At the PET-OMat-S (machine-learned potential) level, Sn2Cd2Se3Te in Pmmm (remark: without LO-TO splitting) shows a highest phonon wavenumber at q = 0 (without LO–TO splitting) of 128 cm^-1.
According to MACE-MPA-0 (machine-learned potential), Cs2PdI6 in Fm-3m (-2% uniaxial strain along [110]) (remark: without LO-TO splitting) has a highest phonon wavenumber at q = 0 (without LO–TO splitting) of 183 cm^-1.
At the PET-MAD-S 1.6 (machine-learned potential) level, 3C-SiC in F-43m (remark: without LO-TO splitting) shows a highest phonon wavenumber at q = 0 (without LO–TO splitting) of 756 cm^-1. As measured, it has a highest zone-centre phonon of 797.5 cm⁻¹ (3C (zinc blende), 292 K, FTIR reflectance).
According to Stillinger-Weber (force field), trigonal ordered HgS₀.₅Se₀.₅ in P3m1 (biaxially strained by -1.2% in the (0001) plane) (remark: without LO-TO splitting) has a highest phonon wavenumber at q = 0 (without LO–TO splitting) of 342 cm^-1.